DFT results

[HSE06 hybrid DFT] BaAu₄As₂ (space group #12): DOS near E_F (about ±0.2 eV) = 0.198 states/eV per atom
[N12-SX] RhPdZnGa, slab model of the (110) surface, ~8 Å thick: work function φ = 4.61 eV
[DFT (PBEsol)] MgYPd₄Pb₂ (space group #12): average volume per atom = 18.5 Å³/atom
[r2SCAN meta-GGA] Sc2Zn (space group Pnma), (100) surface, 6.1 Å film: DOS near E_F (about ±0.2 eV) = 1.125 states/eV per atom
[HSE06 hybrid DFT] Hf₂TiGe₂(101) surface (space group #127), film 9.8 angstroms in thickness: calculated band gap E_g = 0.00 eV
[HSE06 hybrid DFT] Sr₂GaNbO₆(100) surface (space group #87), film 11.1 angstroms in thickness: calculated E_g (direct) = 4.377 eV [expt.: bulk Sr2GaNbO6 (I4/m): band gap = 3.8 eV (powder, diffuse reflectance)]
[DFT (PBEsol)] Fe₅Rh₃ (space group #229): Voigt–Reuss–Hill shear modulus = 97.71 GPa, Young's modulus E in the Hill approximation = 255.0 GPa, elastic tensor component C11 = 305.5 GPa, elastic tensor component C12 = 174.3 GPa, elastic tensor component C44 = 127.6 GPa, Hill-averaged Poisson ratio = 0.305
[HSE06 hybrid DFT] Sr₄Mg₃ (space group #65), Zn on the Mg site, sublattice concentration 1/12: DOS near E_F (about ±0.4 eV) = 0.884 states/eV per atom